InN, uniaxial strain ε = -0.75% along [1-100] / DFT-LDA / atomic volume: 15 A^3/atom; vs experimental value: unstrained InN (P63mc): volume 15.39 Å³/atom (diffraction)